First-principles data

Within r²SCAN, monoclinic KEu(NH$_2$)$_4$ [C2/c, no. 15] is found to have a m$_h$* (9° from a) of 4.6 m0, an effective hole mass parallel to b of 24 m0 and a hole effective mass at 9° from the c* axis of 28 m0.

HfMn6Ge6 [P6/mmm] was studied in r²SCAN (remark: metallic, and in good metals electrons carry most of the heat), where its κ$_e$ at 300 K (Wiedemann–Franz, PBEsol) equals 9.5 W/mK, its Pugh ratio (K/G) equals 1.43, its speed of sound (longitudinal) equals 5.75 km/s, its transverse sound velocity equals 3.46 km/s, its average sound speed v$_{avg}$ equals 3.83 km/s, its Debye characteristic temperature equals 472 K and its glass limit of κ$_{lat}$ equals 1.2 W/mK.

Within r²SCAN, monoclinic Ca$_3$Zn$_3$In [C2/m, no. 12] is found to have a real part ε$_1$ of the complex permittivity for 633 nm light of -11 and an imaginary relative permittivity (2nk) at 633 nm of 11.

monoclinic KNH$_2$SeO$_3$ [P2$_1$/c, no. 14] was studied in r²SCAN+rVV10, where its V/N equals 13 Å^3/atom. In experiments on it, the volume is 13.79 Å³/atom (298 K, diffraction).